Task: estimate the HSE06@PBE result for As₂O₃ [P3̄m1].
Answer: theoretical Eg 1.76 eV
Experiment gives As2O3 (phase not stated) a band gap of 4.0 eV.

Q: What does GGA-PBE give for ordered PbZr₀.₅Ti₀.₅S₃ [Amm2]?
A: The theoretical Eg is 0.51 eV.

Task: estimate the RPBE result for ZnCu₂Ni [P4/mmm] (under biaxial strain of +2% in the (001) plane).
Answer: theoretical Eg 0.00 eV

Q: What does optB88-vdW give for PbSn₃Se₂Te₂ [I4/mmm]?
A: The theoretical Eg is 0.00 eV.

Q: What does GGA-PBEsol give for Zn₂CdS₃ [P3m1] (ε_[112̄0] = +3%, uniaxial)?
A: The theoretical Eg is 1.18 eV.

Q: What does HSE give for BeGeBi₂ [R3m]?
A: The theoretical Eg is 0.00 eV.

Task: estimate the LDA result for SnW₃S₅Se₃ [P3m1] (ε_[112̄0] = -4.5%, uniaxial).
Answer: theoretical Eg 0.00 eV

Task: estimate the HSE03 result for α-quartz SiO₂ [P3₁21] (+3% biaxial strain in (112̄0), no Poisson relaxation).
Answer: theoretical Eg 6.98 eV
When unstrained SiO2 (quartz, P3121) is measured, the band gap is 9.0 eV (approximate).

Q: What does GGA-PBEsol give for ZnCd₂Se₃ [P3m1]?
A: The theoretical Eg is 0.54 eV.
In the lab, ZnCd2Se3 (alloy, P63mc) shows a band gap of 1.99 eV (295 K, photoluminescence).

Q: What does GW (G₀W₀@PBE) give for galena (PbS) (ε_[001] = +0.75%, uniaxial)?
A: The theoretical Eg is 0.65 eV.
When unstrained PbS (NaCl type, Fm-3m) is measured, the band gap is 0.42 eV.

Q: What does GGA-PBEsol give for ordered Sn₀.₂Si₀.₃Ge₀.₅ [I4̄m2] (remark: doubtful: the gap is so narrow that the bands may be crossed or inverted)?
A: The theoretical Eg is 0.05 eV.

Task: estimate the GGA-PBE result for SnS₂ [Fd3̄m].
Answer: theoretical Eg 1.20 eV
Experimentally, SnS2 (hexagonal, P-3m1) has a band gap of 2.3 eV.

Task: estimate the GGA-PBE result for TiCu₂Li₂S₄ [I4̄2m].
Answer: theoretical Eg 1.48 eV

Q: What does GGA-PBEsol give for wurtzite AlN [P6₃mc] (applied [0001]–[112̄0] shear of +1.2%)?
A: The theoretical Eg is 4.16 eV.
As measured, unstrained AlN (P63mc) has a band gap of 6.23 eV (300 K).

Task: estimate the HSE06@PBE result for Ag2AlInTe4 [I-4] (+1.6% biaxial strain in the (001) plane, other dimensions held).
Answer: theoretical Eg 1.28 eV

Q: What does LAK give for a freestanding sheet of GeBiSbS₄ (strained +3.2% along both in-plane axes) (remark: doubtful: so small a gap may close between the k-points)?
A: The theoretical Eg is 0.06 eV.

Task: estimate the GGA-PBEsol result for SnWS₂Te₂ [Imm2] (under biaxial strain of -1% in the (100) plane).
Answer: theoretical Eg 0.00 eV

Task: estimate the GGA-PBE result for B₆AlSb₇ [Cm] (ε_[100] = -1.2%, uniaxial).
Answer: theoretical Eg 0.18 eV

Task: estimate the rev-vdW-DF2 result for HfS2 [P-3m1] (on the lattice of NbS2).
Answer: theoretical Eg 0.00 eV
When unstrained HfS2 (1T octahedral layered, P-3m1) is measured, the band gap is 1.96 eV.

Task: estimate the PBEsol0 result for cubic CsGeBr₃.
Answer: theoretical Eg 2.11 eV

Task: estimate the LDA result for GaYO₃ [R32] (lattice fixed to that of YAlO₃).
Answer: theoretical Eg 3.54 eV

Task: estimate the GGA-PBEsol result for β-Si3N4 [P63/m].
Answer: theoretical Eg 3.96 eV
Measurements on Si3N4 (amorphous) find a band gap of 5.0 eV (stoichiometric).

Task: estimate the r²SCAN result for ordered Cd₀.₂Zn₀.₈S₀.₂Se₀.₈ [R3m].
Answer: theoretical Eg 1.24 eV

Q: What does GGA-PBE give for V₂HfH₄ [I4₁/a] (under biaxial strain of -1.5% in the (001) plane)?
A: The theoretical Eg is 0.00 eV.

Task: estimate the AM05 result for ordered ZnGa₀.₅In₁.₅O₄ [R3̄m] (under biaxial strain of +2.4% in the (0001) plane).
Answer: theoretical Eg 1.28 eV

Q: What does HSE06@PBE give for Ge2SSe3 [C2] (+1.6% uniaxial strain along [001], other dimensions held)?
A: The theoretical Eg is 2.67 eV.

Q: What does r²SCAN give for ordered Zr₁.₅Ti₀.₅O₃Te [Pm]?
A: The theoretical Eg is 0.22 eV.

Q: What does mBJ+SOC give for zinc-blende AlSb?
A: The theoretical Eg is 1.55 eV.
Measurements on it find a band gap of 1.63 eV (300 K, bulk).

Task: estimate the PBE0@PBE result for ordered Mg₀.₅Zn₀.₅Ga₂O₄ [F4̄3m].
Answer: theoretical Eg 5.36 eV
In the lab, Mg0.5Zn0.5Ga2O4 (alloy, Fd-3m) shows a band gap of 4.75 eV (optical absorption).

Task: estimate the HSE06@PBE result for SrBr₂ [P4₂/mnm].
Answer: theoretical Eg 5.56 eV

Q: What does LAK give for cuprostibite (Cu₂Sb)?
A: The theoretical Eg is 0.00 eV.
Experimentally, it has a band gap of 0 eV (a metal, no gap).

Task: estimate the B3PW91 result for 1T-HfSe2 [P-3m1] (+0.8% biaxial strain in the (0001) plane).
Answer: theoretical Eg 1.44 eV
Experimentally, unstrained HfSe2 (1T octahedral layered, P-3m1) has a band gap of 1.13 eV.